HSEsol predicts that tetragonal CdIn2N4Si (space group I-42m, #121) has a calculated VBM–CBM gap of 1.62 eV.
r²SCAN+rVV10 gives InGaAlP3 (space group P63mc) a calculated VBM–CBM gap of 1.36 eV.
HISS predicts that orthorhombic LaMn2P4Ru2Y (space group C222, #21) has a calculated VBM–CBM gap of 0.00 eV.
Experiment gives unstrained CuAlSe2 (I-42d) a band gap of 2.61 eV (diffuse reflectance). HSE06+D3 gives CuAu-ordered CuAlSe2 (space group P-4m2) (-0.8% uniaxial strain along [110]) a calculated VBM–CBM gap of 2.14 eV.
AM05 predicts that orthorhombic Al2SrZn2 (space group Fmmm, #69) has a calculated VBM–CBM gap of 0.00 eV.
GLLB-SC predicts that rhombohedral AsISr2 (space group R-3m, #166) (uniaxially strained by +1.5% along [1-100]) has a calculated VBM–CBM gap of 3.25 eV.
HSEsol predicts that orthorhombic PbSnTe3Zn (space group Imm2, #44) has a calculated VBM–CBM gap of 0.00 eV.
M06-SX predicts that tetragonal Al3CuP2Se2 (space group P-4m2, #115) ((001)-plane biaxial strain: -1%) has a calculated VBM–CBM gap of 2.11 eV.
HSE06 gives Be2Cd2Se3Te (space group Pm) a calculated VBM–CBM gap of 1.54 eV.
HSE06 predicts that rhombohedral GeSi2Sn (space group R3m, #160) ((0001)-plane biaxial strain: +0.8%) has a calculated VBM–CBM gap of 0.47 eV.
PBEsol predicts that Cd4SSeTe2 (space group I-42m) has a calculated VBM–CBM gap of 0.43 eV.
r²SCAN+SOC gives tetragonal As2CuIn3S2 (space group P-4m2, #115) (in the CuIn3P2S2 lattice) (remark: doubtful: the gap is so narrow that the bands may be crossed or inverted) a calculated VBM–CBM gap of 0.09 eV.
MS2 predicts that TlGaSSe (space group C2/m) (-3% uniaxial strain along [100]) has a calculated VBM–CBM gap of 0.49 eV.
HSE06 predicts that tetragonal Pt2Ru (space group I4/mmm, #139) has a calculated VBM–CBM gap of 0.00 eV.
PBEsol gives tetragonal Ga2SSi (space group I-42d, #122) a calculated VBM–CBM gap of 1.32 eV.
Experiment gives unstrained SiC (33R, R3m) a band gap of 3.0 eV. HSE06 gives 33R-SiC (space group R3m) (+3% biaxial strain in the (0001) plane) a calculated VBM–CBM gap of 2.70 eV.
vdW-DF2 gives cubic C8GeSi7 (space group F-43m, #216) a calculated VBM–CBM gap of 2.00 eV.
HSE06 predicts that trigonal InKO8W2 (space group P-3m1, #164) has a calculated VBM–CBM gap of 6.29 eV.
rVV10 predicts that trigonal PtS2Se2Zr (space group P3m1, #156) (in the TiPtS2Se2 lattice) has a calculated VBM–CBM gap of 0.00 eV.
SCAN0 predicts that cubic BCsH4 (space group F-43m, #216) has a calculated VBM–CBM gap of 7.83 eV.
AM05 predicts that trigonal AgCs3MoO8W (space group P3m1, #156) (in the Cs3NaMoWO8 lattice) has a calculated VBM–CBM gap of 3.62 eV.
HSE06 predicts that Fr2Cs3HBr4 (space group Cm) has a calculated VBM–CBM gap of 3.75 eV.
HSE06 predicts that Zr2CuGe (space group P4/mmm) (on the lattice of Ti2CuGe) has a calculated VBM–CBM gap of 0.00 eV.
evGW@r²SCAN predicts that Sc2BrCl5 (space group P1) has a calculated VBM–CBM gap of 7.67 eV.
HSEsol gives orthorhombic Au2GeTe3 (space group Cmc2_1, #36) (in the Au2SiTe3 lattice) a calculated VBM–CBM gap of 0.88 eV.
LDA gives tetragonal Br6InSeTl (space group I-4, #82) a calculated VBM–CBM gap of 1.15 eV.
optB88-vdW predicts that tetragonal Cu6ScZr (space group P4/mmm, #123) has a calculated VBM–CBM gap of 0.00 eV.
r²SCAN+rVV10 predicts that trigonal CdCl6CsTl (space group P312, #149) ((0001)-plane biaxial strain: -1.5%) has a calculated VBM–CBM gap of 2.93 eV.
HSE06 predicts that triclinic Ag4O3S3 (space group P1, #1) has a calculated VBM–CBM gap of 0.88 eV.
r²SCAN+D4 gives trigonal BaGa4O8Sr (space group P-31m, #162) a calculated VBM–CBM gap of 3.53 eV.
In experiments on Ca2Nb2O7 (phase not stated), the band gap is 4.3 eV (powder). r2SCAN gives orthorhombic Ca2Nb2O7 (space group Cmc2_1, #36) a calculated VBM–CBM gap of 3.45 eV.
Experimentally, BaO (Fm-3m) has a band gap of 4.2 eV (single crystal). GW (G0W0 from r²SCAN) predicts that NiAs-type BaO (space group P6_3/mmc, #194) has a calculated VBM–CBM gap of 3.67 eV.